Rb5CuSe3 (space group #189)
functional: r2SCAN+D3(BJ)
remark: doubtful
directionally averaged hole effective mass (harmonic mean): 3.162 m_0

FeNi5 (space group #164), [0001] axis strained uniaxially by +1.2%
functional: PET-OMat-S (machine-learned potential)
mean atomic volume: 11.0 A^3/atom

zinc silicon nitride (ZnSiN2) (space group #160)
functional: GW (G₀W₀@PBE)
calculated bandgap: 1.81 eV

Si2GeSn (space group Pmm2), +3% uniaxial strain along [001], other dimensions held
functional: PW91
strain energy Es: 7.201 meV per atom
uniaxial normal stress (compression negative): 3.115 GPa

TiMoS4 (space group P-6m2), +1.5% biaxial strain in the (0001) plane
functional: r2SCAN+D3(BJ)
a-axis lattice constant: 3.292 Å
unit-cell edge length c: 12.07 Å
mass density: 3.987 g/cm^3
average nearest-neighbor distance ⟨dNN⟩: 2.426 Å
distance from titanium to the closest atom in its first coordination shell: 2.423 Å
first-shell Ti bond distance (max.): 2.423 Å

Ga5AlN6 (space group #156)
functional: HSE06@PBE
calculated Eg^dir: 3.034 eV

SrPbRu2O6 (space group I-42m), +0.5% biaxial strain in the (001) plane
functional: MACE-MPA-0 (machine-learned potential)
strain energy Es: 0.272 meV per atom
half-trace of the in-plane stress tensor (compression negative): 0.677 GPa

SiGe5N8 (space group Pm)
functional: PET-OMat-S (machine-learned potential)
lowest zone-center optical phonon frequency (negative if imaginary): 113.3 cm-1

Mo3Si5C8 (space group #156), under biaxial strain of -0.75% in the (0001) plane
functional: DFT (r2SCAN)
a-axis lattice constant: 3.079 Å
unit-cell edge length c: 21.81 Å
mass density: 4.863 g/cm^3
average nearest-neighbor distance ⟨dNN⟩: 1.911 Å
distance from silicon to the closest atom in its first coordination shell: 1.862 Å
first-shell Si bond distance (max.): 1.954 Å

ordered WSe1.5S0.5, 2D sheet
functional: Stillinger-Weber (force field)
average in-plane Young's modulus of the sheet: 123.7 N/m

GaNbSe4 (space group P2/m), -0.8% biaxial strain in the (100) plane
functional: PBE+D3(BJ)
a-axis lattice constant: 5.857 Å
cell parameter along the b axis: 3.478 Å
unit-cell edge length c: 6.461 Å
mass density: 6.038 g/cm^3
average nearest-neighbor distance ⟨dNN⟩: 2.553 Å
distance from gallium to the closest atom in its first coordination shell: 2.526 Å

Zn2Cd2Se3Te (space group P3m1)
functional: DFT-PBEsol
mass density: 5.604 g/cm^3
average nearest-neighbor distance ⟨dNN⟩: 2.530 Å
a-axis lattice constant: 4.213 Å
unit-cell edge length c: 13.88 Å
average distance from the Zn site to its 4 nearest neighbors: 2.538 Å

MoNi2Cu (space group #225)
functional: PET-OMat-S (machine-learned potential)
c11: 202.8 GPa
c12: 216.2 GPa
c44: 113.7 GPa

FeCoPt2B4 (space group #6), under biaxial strain of +1.6% in the (100) plane
functional: MACE-MPA-0 (machine-learned potential)
remark: doubtful: it relaxed to a cell whose proportions differ from the given one's by over 8%
mean atomic volume: 10.0 A^3/atom

Cs2Te3 (space group #36)
functional: DFT (LDA)
mean atomic volume: 40.1 A^3/atom

YSc2N3 (space group #63)
functional: DFT (r2SCAN)
enthalpy of formation: -2.05 eV atom⁻¹

NbBi2O6 (space group Pbca)
functional: DFT-PBEsol
enthalpy of formation: -1.73 eV atom⁻¹

NbRu2Ti (space group #225)
functional: PET-MAD-S 1.6 (machine-learned potential)
enthalpy of formation: -0.56 eV atom⁻¹

NiWMoAl (space group #216)
functional: DFT-PBE
enthalpy of formation: 0.07 eV atom⁻¹

CoPd2Ni3 (space group #38), under biaxial strain of -2.4% in the (001) plane
functional: vdW-DF-cx
N(E) within ~0.2 eV of EF: 1.354 states/eV per atom
spin polarisation of the electronic states near the Fermi level: -75.39 %
largest local magnetic moment (spin contribution): 1.826 μB

ordered Zn0.5Hg0.5Se0.5Te0.5 (space group #156)
functional: SevenNet-0 (machine-learned potential)
remark: without LO-TO splitting
highest Γ-point phonon frequency: 175 cm-1

chalcopyrite CdSnSb2, under biaxial strain of -1.5% in the (001) plane
functional: DFT (r2SCAN)
a-axis lattice constant: 6.472 Å
unit-cell edge length c: 13.20 Å
mass density: 5.703 g/cm^3
average nearest-neighbor distance ⟨dNN⟩: 2.816 Å
distance from cadmium to the closest atom in its first coordination shell: 2.811 Å
first-shell Cd bond distance (max.): 2.811 Å

body-centered cubic potassium
functional: DFT-PBEsol
c44: 2.83 GPa
Poisson's ratio νH in the Hill approximation: 0.343
lab value: C44 1.88 GPa (single crystal), Poisson's ratio 0.35 (bcc, 298 K, annealed)

InBNSb (space group #160)
functional: DFT-PBE
mean atomic volume: 17.8 A^3/atom

ReMn5Pt2 (space group P4/mmm)
functional: SevenNet-l3i5 (machine-learned potential)
remark: doubtful: it relaxed to a cell whose proportions differ from the given one's by over 8%
enthalpy of formation: -0.10 eV atom⁻¹

ordered Cd0.5Hg0.5Te (space group #115)
functional: DFT-PBEsol
mean atomic volume: 34.6 A^3/atom

ordered GaAs0.5Sb0.5 (space group #115), 1 GPa
functional: WC
N(E) within ~0.2 eV of EF: 0.395 states/eV per atom

thorium dioxide (ThO2) (space group #225), under biaxial strain of +1% in the (001) plane
functional: DFT (r2SCAN)
mean atomic volume: 14.9 A^3/atom
lab value: unstrained ThO2 (Fm-3m): volume 14.63 Å³/atom (diffraction)

Sr2HfNbO6 (space group #123)
functional: MACE-MPA-0 (machine-learned potential)
isotropic shear modulus μ (Hill approximation): 82.76 GPa
Young's modulus (Voigt–Reuss–Hill average): 212.2 GPa

HfNbAlC (space group #186)
functional: MACE-MPA-0 (machine-learned potential)
total energy with respect to the P-3m1-ordered phase: 17.93 meV per atom

ordered Hf0.5Zr0.5O2 (space group #115), under biaxial strain of +0.8% in the (001) plane
functional: HSE06@PBE
calculated bandgap: 6.13 eV

CdZrO3 (space group R3c), +1% biaxial strain in the (10-10) plane
functional: AM05
mean atomic volume: 13.1 A^3/atom